Computed values

PBE+D3(BJ) gives a two-dimensional (2D) nanosheet of Sb2SeTe2 a CBM depth below vacuum of 4.1 eV.

r2SCAN gives MgBe2As2 (P-3m1, #164) a theoretical maximum bandgap in the neighbourhood of the Fermi energy of 0.859 eV and a theoretical gap between the highest occupied and lowest unoccupied levels of 0.859 eV.

PBEsol gives the (100) face of CaCdF4 (C2/m, #12) (6.2 Å thin film) a surface energy γ of 0.4 J/m^2.

PBE predicts that the (010) face of In6P5As (Cm, #8) (6.3 Å thin film) has a CBM depth below vacuum of 4.7 eV.

PBEsol gives the (110) face of Heusler MnCo2Sb (Fm-3m, #225) (8.4 Å thin film) a surface energy γ of 1.6 J/m^2.

In the lab, Cu (Fm-3m) shows a mean surface energy of 1.72 J/m² (polycrystal). PBEsol gives the (001) face of copper (14.5 Å thin film) (remark: doubtful: it includes the strain energy of another functional's geometry) a surface energy γ of 1.8 J/m^2.

r²SCAN+D3(BJ) gives HfZrS4 (C2/m, #12) a harmonic mean of the directional hole effective masses of 0.789 m_e.

PBE predicts that the (11-20) face of scandium aluminate (R-3, #148) (10.2 Å thin film) has an E_vac − E_VBM of 6.4 eV.

Experimentally, bulk AlAs (F-43m) has a band gap of 2.16 eV. HSE03 gives the (10-10) face of WZ aluminum arsenide (10.5 Å thin film) a theoretical VBM–CBM gap of 2.1 eV.

rigid-ion Morse (force field) predicts that the (010) surface of SnSiO4 (Cmmm) (12.9 Å film) has a surface energy γ of 1.9 J/m^2.

PBE gives TiGe2O6 (C2, #5) a minimum distance between any two atoms of 1.754 Å.

LDA predicts that CaMgSe2 (P4/mmm, #123) has a theoretical VBM–CBM gap of 1.2 eV.

PBE gives the (110) surface of Co2Pd (I4/mmm) (3.7 Å film) a magnetic moment of 1.4 μ_B/atom.

PBE0 gives Ga4Al4P7As (P3m1) a theoretical maximum bandgap in the neighbourhood of the Fermi energy of 2.578 eV and a theoretical gap between the highest occupied and lowest unoccupied levels of 2.578 eV.

PW91 gives the (100) face of TiTaSi4 (Pmma, #51) (5.3 Å thin film) an E_vac − EF of 4.4 eV.

SCAN predicts that yttrium oxychloride (P4/nmm, #129) has a theoretical smallest direct gap of 5.406 eV.